First-principles data

crystal, symmetry, system, theory, remark, result, observed
WCoPtNi intermetallic, Pmmm, -, PBEsol, -, N(E) within ~0.2 eV of E_F 1.320 states/eV per atom, -
ordered Sc0.6Al0.4N, I4/mmm, -, MACE-MPA-0 (machine-learned potential), -, V/N 10 Å³ per atom, -
Al2B3N4P, Imm2, -, MACE-MPA-0+D3(BJ) (machine-learned potential), without LO-TO splitting, highest optical phonon frequency at Γ 913 cm-1, -
barium lead tin oxide Ba2PbSn3O9, P4/mmm, +2% axial strain in the [100] direction, PBE, -, strain energy per atom 3.372 meV/atom; stress along the uniaxial loading direction (positive for tension) 3.851 GPa, -
MnFe2Al intermetallic, I4/mmm, (100) in-plane biaxial strain of +2%, PET-OMat-S (machine-learned potential), -, V/N 12 Å³ per atom, -
CdBiS2Cl, -, nanosheet, HSE06@PBE, -, electron affinity (EA) 4.4 eV, -
GeSi5, Imm2, -, Tersoff (force field), -, frequency of the lowest Γ-point optical mode (negative values denote imaginary frequencies) 169.0 cm-1, -
ordered Mg0.6Zn0.4O, R-3m, -, rigid-ion Morse (force field), -, bulk elastic modulus 177 GPa, -
AlBN2, P-6m2, -, MS2, -, electron effective mass 0.80 m_0, -
cadmium oxide CdO, Fm-3m, -, r2SCAN, doubtful: the gap is so narrow that the bands may be crossed or inverted, theoretical E_gap 0.0 eV, "band gap = 0.84 eV (100 K, thermoreflectance)"
NiSeO3F, P21/c, -, PBE+U, -, cell parameter a 4.869 Å; unit-cell parameter b 5.328 Å; c-axis length 12.61 Å; β (conventional cell) 108.8 degrees, -
vanadium germanide VGe3, Pm-3n, +1.6% axial strain in the [111] direction, MACE-MPA-0 (machine-learned potential), -, strain energy per atom 1.103 meV/atom; stress along the uniaxial loading direction (positive for tension) 1.510 GPa, -
CuAl2 intermetallic, I4/mmm, keeping the RuAl2 lattice, PBEsol, -, elastic stiffness coefficient c44 41.18 GPa, -
TiGeSi2N4O2, P1, -1% axial strain in the [010] direction, PET-OMAD-S (machine-learned potential), -, strain energy per atom 0.564 meV/atom; stress along the uniaxial loading direction (positive for tension) -1.406 GPa, -
FePSe3, R-3, at 6 GPa, r2SCAN+rVV10, doubtful, theoretical E_gap 0.0 eV, "FePSe3 (rhombohedral, R-3) at ambient pressure: optical gap = 1.3 eV"
strontium hafnium titanium oxide Sr2HfTiO6, Amm2, -, PBEsol, -, formation energy per atom -3.4 eV/atom, -
indium oxide In2O3, Pbcn, -3.6% axial strain in the [001] direction, PBEsol, -, maximum first-shell In–neighbour separation r_max 2.329 Å; mean lateral strain ε_lat 1.206 %, -
HfSiO4, P-6m2, -, WC, -, theoretical direct band gap 4.962 eV, -
NbSn2 intermetallic, Fddd, -0.5% axial strain in the [010] direction, LDA, -, N(E) within ~0.4 eV of E_F 0.517 states/eV per atom; strain energy per atom 0.234 meV/atom; stress along the uniaxial loading direction (positive for tension) -0.730 GPa, -
rock-salt YAs, -, at a pressure of 3 GPa, PBE, -, cell parameter a 5.751 Å; mass per unit volume 5.722 g/cm3; ⟨d_NN⟩ 2.875 Å; shortest As nearest-neighbour distance 2.875 Å; maximum first-shell As–neighbour separation r_max 2.875 Å; dilatation ΔV/V -3.577 %, "YAs (Fm-3m) at ambient pressure: a = 5.786 Å (diffraction), density = 5.59 g/cm³ (298 K)"
rock-salt HfC, Fm-3m, -3% biaxial strain in the (110) plane, PBE+SOC, -, N(E) within ~0.2 eV of E_F 0.134 states/eV per atom, -
FeCd13 intermetallic, C2/m, -, PET-OMat-S (machine-learned potential), without LO-TO splitting, highest optical phonon frequency at Γ 152 cm-1, -
titanium molybdenum sulfide TiMo3S8, Imm2, -, PBE+D3(BJ), -, mass per unit volume 4.714 g/cm3; ⟨d_NN⟩ 2.396 Å; cell parameter a 3.172 Å; unit-cell parameter b 23.78 Å; c-axis length 5.532 Å; mean distance between the titanium site and the 6 closest atoms 2.407 Å, -
wolframite NiWO4, -, FM spin arrangement, PBE, -, total magnetic moment per atom 0.3 μB per atom, -
AgCu4NiSn2 intermetallic, R3m, at a pressure of 8 GPa, PBEsol, -, dilatation ΔV/V -5.157 %, -
zinc-blende GaAs, -, +4.5% axial strain in the [110] direction, PBE, -, frequency of the lowest Γ-point optical mode (negative values denote imaginary frequencies) 233.6 cm-1, -
BiSbTe3, -, "nanosheet, biaxial in-plane strain ε = +1%", HSE06@PBE, -, ionization potential 5.4 eV, -
barium gold lead oxide BaAu2PbO4, C2/m, (001) in-plane biaxial strain of +1.5%, PBE, -, maximum first-shell Ba–neighbour separation r_max 2.782 Å; out-of-plane strain normal to (001) -1.562 %, -
magnesium tin oxide MgSnO2, P4mm, -, LDA, doubtful: it includes the strain energy of another functional's geometry, formation energy per atom -2.0 eV/atom, -
PtCuSn2 intermetallic, P-3m1, -, r2SCAN+rVV10, doubtful: it includes the strain energy of another functional's geometry, formation energy per atom -0.4 eV/atom, -
NbCrCN, P3m1, -, MACE-MPA-0 (machine-learned potential), -, G_VRH 114.0 GPa; VRH-averaged elastic modulus E 296.8 GPa; elastic stiffness coefficient c11 376.7 GPa; elastic stiffness coefficient c12 144.6 GPa; elastic stiffness coefficient c13 196.8 GPa; elastic stiffness coefficient c33 437.2 GPa, -
MgCd2SSe2, Imm2, -2.4% biaxial strain in the (001) plane, PET-OMAD-S (machine-learned potential), -, frequency of the lowest Γ-point optical mode (negative values denote imaginary frequencies) 38.05 cm-1, -